crystal & symmetry & system & theory & remark & result & experiment \\
\hline
ZnPbSeTe & R3m & - & LDA & - & stiffness matrix element C33 38.50 GPa; stiffness matrix element C44 7.75 GPa & - \\
Al₈P₃As₅ & Pm & - & PBEsol & - & formation energy -0.48 eV/atom & - \\
MnFe2CoB2 & Cm & +1.6% biaxial strain in the (001) plane & SevenNet-0 (machine-learned potential) & - & energy relative to the unstrained structure 4.291 meV atom⁻¹; half-trace of the in-plane stress tensor (compression negative) 4.686 GPa & - \\
VCoS₂Br₂ & - & nanosheet, +0.75% biaxial strain in its plane & RPBE & - & net magnetization 0.35 μ_B/atom & - \\
LaB₅C & P4mm & - & MACE-MPA-0 (machine-learned potential) & without LO-TO splitting & highest Γ-point phonon frequency 1289 cm^-1 & - \\
MgSn5O6 & P4mm & +1.2% biaxial strain in the (001) plane & PBE+D3(BJ) & - & average volume per atom 17.5 Å3/atom & - \\
CdZnTe2 & P3m1 & -1.6% biaxial strain in the (0001) plane & bond-order (force field) & - & average volume per atom 30.1 Å3/atom & - \\
Al₃BSb₄ & P-43m & -1% uniaxial strain along [001] & PBE & - & average volume per atom 26.9 Å3/atom & - \\
MoSnSe₄ & P2/m & - & rev-vdW-DF2 & - & volumetric mass density 6.253 g/cc; mean nearest-neighbour (NN) spacing 2.580 angstrom; lattice parameter along the a axis 5.727 angstrom; cell length b 3.561 angstrom; unit-cell parameter c 6.918 angstrom; conventional unit-cell parameter β 92.97 ° & - \\
Cd₅MgO₆ & P31m & - & PBEsol & - & lattice parameter along the a axis 6.153 angstrom; unit-cell parameter c 5.598 angstrom; volumetric mass density 6.174 g/cc; mean nearest-neighbour (NN) spacing 2.094 angstrom & - \\
ZrHfCs₄I₁₂ & R-3m & +1% biaxial strain in the (10-10) plane & PBEsol & - & energy relative to the unstrained structure 0.545 meV atom⁻¹; half-trace of the in-plane stress tensor (compression negative) 0.199 GPa & - \\
NbTaN₂ & P-6m2 & - & PET-OMat-S (machine-learned potential) & - & VRH shear modulus G 218.5 GPa; VRH Young's modulus 537.7 GPa; stiffness matrix element C11 618.5 GPa; stiffness matrix element C12 195.3 GPa; stiffness matrix element C13 148.9 GPa; stiffness matrix element C33 774.0 GPa & - \\
CuGaI4 & I-4 & - & PBE & doubtful & electron effective mass m* 0.74 m_e & - \\
Nb₅N₆ & P6₃/mcm & +2% biaxial strain in the (11-20) plane, other dimensions held & r2SCAN & - & density of electronic states g(E) within roughly 0.4 eV on either side of the Fermi level 0.293 states/eV per atom; half-trace of the in-plane stress tensor (compression negative) 12.59 GPa & - \\
AlNbHfC & P-3m1 & - & TPSS & doubtful: it includes the strain energy of another functional's geometry & formation energy -0.66 eV/atom & - \\
Li6CS & P-6m2 & -1.5% biaxial strain in the (0001) plane & PET-OMat-S (machine-learned potential) & - & average volume per atom 11.9 Å3/atom & - \\
SrBaHf2O6 & P4/mmm & - & LDA & - & formation energy -3.78 eV/atom & - \\
SnSeTe & R3m & on the lattice of MoSeTe & r2SCAN+rVV10 & - & density of electronic states g(E) within roughly 0.2 eV on either side of the Fermi level 0.565 states/eV per atom; Fermi-surface average of v_F 7.504 10⁵ m/s & - \\
nickel monogermanide (NiGe) & P2₁3 & - & PBEsol & - & volumetric mass density 8.622 g/cc; mean nearest-neighbour (NN) spacing 2.436 angstrom; lattice parameter along the a axis 4.660 angstrom; minimum distance from Ni to any other atom 2.436 angstrom & - \\
nickel (Ni) & - & - & PBE & - & stiffness matrix element C12 157.0 GPa; stiffness matrix element C44 127.5 GPa; largest atomic spin magnetic moment 0.643 μ_B; Poisson's ratio ν_H in the Hill approximation 0.295; polycrystalline P-wave velocity 5.981 km/s; transverse elastic wave velocity in the polycrystal 3.227 km/s & C12 153 GPa (fcc), C44 118 GPa (fcc, single crystal, 298 K), ordered moment 0.6 μB (for Ni, reduced to saturation at 0 K), Poisson's ratio 0.31 (polycrystal, 295 K), longitudinal speed of sound 6040 m/s (298 K), transverse speed of sound 2.96 km/s (polycrystal, 293 K) \\
Ni₄GeSi₃ & R3 & +2.4% uniaxial strain along [1-100] & PBE & - & calculated band gap 0.00 eV & - \\
BiIn₇ & P-6m2 & - & TPSS & - & density of electronic states g(E) within roughly 0.2 eV on either side of the Fermi level 0.525 states/eV per atom & - \\
Ni4SiGe3 & Pmn21 & +3% uniaxial strain along [001], other dimensions held & PBEsol & - & calculated band gap 0.00 eV & - \\
SiO2 & C2/c & -2.25% biaxial strain in the (001) plane, other dimensions held & HSE06 & - & calculated lowest direct bandgap 7.459 eV & unstrained SiO2 (P42/mnm): optical gap 8.75 eV (single crystal, 290 K, optical absorption threshold) \\
HfCuSrO₄ & I4mm & - & AM05 & - & density of electronic states g(E) within roughly 0.2 eV on either side of the Fermi level 0.102 states/eV per atom & - \\
Zn₂AsF & R3m & at 10 GPa & PBE & - & calculated lowest direct bandgap 0.524 eV & - \\
Co₄RuSi₁₀ & R-3m & - & PBE & - & lattice parameter along the a axis 3.784 angstrom; unit-cell parameter c 48.15 angstrom; volumetric mass density 5.153 g/cc; mean nearest-neighbour (NN) spacing 2.313 angstrom; shortest Ru nearest-neighbour distance 2.450 angstrom; maximum first-shell Ru–neighbour separation r_max 2.553 angstrom & - \\
hcp Li & P63/mmc & - & PBE & - & density of electronic states g(E) within roughly 0.2 eV on either side of the Fermi level 0.489 states/eV per atom & - \\
ZnMgGe₂O₆ & R3 & - & HSE06 & - & calculated lowest direct bandgap 5.027 eV & - \\
FeMnLa₂O₆ & R-3 & +2% uniaxial strain along [0001], other dimensions held & PBEsol & not the ground state & net magnetization 0.10 μ_B/atom & - \\
SnSiSSe₃ & - & nanosheet, -1.2% biaxial strain in its plane & PBEsol & - & calculated band gap 0.00 eV & - \\
MoZrS₄ & Cm & - & PET-MAD-S 1.6 (machine-learned potential) & doubtful: it includes the strain energy of another functional's geometry & formation energy -1.23 eV/atom & - \\